{"compound": "MgMnN2", "space_group": "R-3m", "method": "r²SCAN", "energy separation to the next valence band of the same spin [eV]": 0.00}
{"compound": "USbS4", "space_group": "C2/m", "method": "HSE", "calculated minimum direct band gap [eV]": 1.62}
{"compound": "MgZr(BO3)2", "space_group": "R-3", "method": "r²SCAN", "shortest B–O bond length [Å]": 1.38, "shortest Zr–O bond length [Å]": 2.11, "shortest Mg–O bond length [Å]": 2.12}
{"compound": "Cs3Tl(SO4)2", "space_group": "P-3m1", "method": "r²SCAN", "average Bader volume per Cs atom [Å³]": 35.3, "average Bader volume per Tl atom [Å³]": 27.6, "average Bader volume per S atom [Å³]": 3.6, "average Bader volume per O atom [Å³]": 17.4}
{"compound": "RbCuBr6", "space_group": "P-1", "method": "r²SCAN+rVV10", "CBM effective mass [m_e]": 0.63}
{"compound": "Ag(AsF6)F", "space_group": "Pnma", "method": "HSE", "size of the largest magnetic moment inside any silver atomic sphere [Bohr magnetons]": 0.59}
{"compound": "YNi6Ge4", "space_group": "P-6m2", "method": "r²SCAN", "average Bader volume per Y atom [Å³]": 14.3, "average Bader volume per Ni atom [Å³]": 12.3, "average Bader volume per Ge atom [Å³]": 14.9}
{"compound": "YAgGa3", "space_group": "I-4m2", "method": "r²SCAN", "Im ε_inter at ħω = 3 eV": 21, "Im ε_inter at ħω = 5 eV": 7.5}
{"compound": "HfNi2P2", "space_group": "P-3m1", "method": "r²SCAN", "shortest Ni–P bond length [Å]": 2.21, "shortest Hf–P bond length [Å]": 2.65}
{"compound": "C10H8F3NO", "space_group": "P-1", "method": "r²SCAN+rVV10", "energy above the convex hull [meV atom⁻¹]": 288, "E_coh per atom [eV atom⁻¹]": 5.03, "crystal density [g/cm^3]": 1.67}
{"compound": "V5GaGe2", "space_group": "I4/mcm", "method": "r²SCAN", "K_0 [GPa]": 140}
{"compound": "CaSn2Se4", "space_group": "Cmcm", "method": "r²SCAN+rVV10", "electron occupation of the 5s subshell per tin atom": 1.6, "DOS-weighted average of E − E_F over occupied Sn 5s states [eV]": -6.92, "electron occupation of the 5p subshell per tin atom": 1.9, "electron occupation of the 4p subshell per selenium atom": 4.7, "DOS-weighted average of E − E_F over occupied Se 4p states [eV]": -3.04}
{"compound": "CaNiRuGe2", "space_group": "I-4m2", "method": "r²SCAN", "bare plasma frequency ω_pl [eV]": 4.07, "RMS Fermi velocity [×10⁵ m/s]": 5.89, "ρλ [×10⁻¹⁶ Ω m²]": 17.8, "smallest principal plasma frequency [eV]": 3.75, "maximum plasma energy ħω_p [eV]": 4.64, "ρ × λ (best axis) [×10⁻¹⁶ Ω m²]": 14.8}
{"compound": "Y3InO", "space_group": "Ama2", "method": "r²SCAN+rVV10", "shear modulus G [GPa]": 35.5, "E-modulus [GPa]": 88.8, "Poisson's ratio": 0.25, "crystal density [g/cm^3]": 5.20, "bulk modulus B [GPa]": 58.2, "Ranganathan–Ostoja-Starzewski anisotropy index": 0.18}
{"compound": "Pr5Si2O8(SeO3)3F", "space_group": "P-1", "method": "r²SCAN shifted to the HSE06 gap", "remark": "4f levels left out", "direct absorption onset at α = 1 μm⁻¹ [eV]": 5.67, "calculated absorption onset energy minus bandgap [eV]": 0.09, "direct absorption onset at α = 10 μm⁻¹ [eV]": 6.24, "589 nm absorption coefficient due to k-conserving transitions [per μm]": 0.00, "η_max of an ideal 0.5 μm thick solar cell (direct transitions only) [%]": 0.0}
{"compound": "Ba2Pd6PtGe", "space_group": "C2/m", "method": "r²SCAN", "abs. cross section per particle volume (small sphere in water, 400–700 nm) [μm²/μm³]": 16, "abs. cross section per particle volume (small sphere in water, 700–1350 nm) [μm²/μm³]": 5.2}
{"compound": "Nb5VSb2", "space_group": "P-4m2", "method": "r²SCAN", "V/N [Å³ per atom]": 17.9}
{"compound": "NaAc2US6", "space_group": "R3", "method": "r²SCAN+rVV10", "mean Bader charge on sodium atoms [e]": 0.85, "mean Bader charge on actinium atoms [e]": 2.13, "mean Bader charge on uranium atoms [e]": 2.18, "mean Bader charge on sulfur atoms [e]": -1.21}
{"compound": "SrMg4Ga4", "space_group": "P4_2/nmc", "method": "r²SCAN", "Ga–Ga nearest-neighbor distance [Å]": 2.48, "shortest Mg–Ga bond length [Å]": 2.73, "shortest Sr–Ga bond length [Å]": 3.62}
{"compound": "BaSr4Fe5O15", "space_group": "Cmmm", "method": "r²SCAN+U", "shortest Fe–O bond length [Å]": 1.92, "shortest Sr–O bond length [Å]": 2.68, "shortest Ba–O bond length [Å]": 2.74}
{"compound": "Cs2V2O6·H2O", "space_group": "Pbcm", "method": "r²SCAN", "elastic stiffness C11 [GPa]": 28.9, "elastic stiffness C12 [GPa]": 17.3, "elastic stiffness C13 [GPa]": 18.9, "elastic stiffness C22 [GPa]": 31.1, "elastic stiffness C23 [GPa]": 15.5, "elastic stiffness C33 [GPa]": 48.2}
{"compound": "Rb2TlRhBr6", "space_group": "Fm-3m", "method": "r²SCAN+rVV10", "V/N [Å³ per atom]": 33.1}
{"compound": "TiCoNiRh", "space_group": "Pmmm", "method": "r²SCAN", "Im ε_inter at ħω = 0.5 eV": 30, "Im ε_inter at ħω = 0.75 eV": 22, "Im ε_inter at ħω = 1 eV": 23, "Im ε_inter at ħω = 1.25 eV": 25, "Im ε_inter at ħω = 1.5 eV": 35, "Im ε_inter at ħω = 2 eV": 50}
{"compound": "Au2GaBi", "space_group": "R-3m", "method": "r²SCAN", "Bi NQCC (absolute value) [MHz]": 63.3, "frequency of the uppermost Bi NQR line [MHz]": 10.6}
{"compound": "Li4ScSbO6", "space_group": "C2", "method": "r²SCAN", "CBM effective mass [m_e]": 0.72}
{"compound": "Sr3SmRhO6", "space_group": "R-3c", "method": "r²SCAN", "effective hole mass parallel to the ab plane [m_e]": 4.4, "c-axis hole mass m_h,c [m_e]": 4.1}
{"compound": "K4SbBr", "space_group": "C2/c", "method": "r²SCAN+rVV10", "calculated band gap [eV]": 0.46}
{"compound": "InVF3", "space_group": "C2/m", "method": "r²SCAN+U+rVV10", "electron occupation of the 2p subshell per fluorine atom": 5.6, "occupied F 2p band center relative to the valence band maximum [eV]": -6.48}
{"compound": "NaGdPo2", "space_group": "R-3m", "system": "155Gd Mössbauer spectrum", "method": "r²SCAN+rVV10", "Gd isomer shift relative to the SmPd3 source [mm/s]": 0.54, "e²qQ for Gd [mm/s]": -0.17, "principal component of the electric field gradient at the gadolinium site [×10²¹ V/m²]": -0.38, "EFG asymmetry parameter η at the Gd site": 0.17}
{"compound": "C4H7ClN2Na2O4S", "space_group": "Imma", "method": "r²SCAN+rVV10", "V/N [Å³ per atom]": 11.2, "measured": "volume 11.69 Å³/atom (290 K, diffraction)"}
{"compound": "Cu6AuGe2", "space_group": "Immm", "method": "r²SCAN", "optical reflectivity R at 450 nm [%]": 57, "optical reflectivity R at 550 nm [%]": 61, "optical reflectivity R at 633 nm [%]": 64, "optical reflectivity R at 650 nm [%]": 66}
{"compound": "ScIr4B", "space_group": "P6/mmm", "method": "r²SCAN", "V/N [Å³ per atom]": 14.9}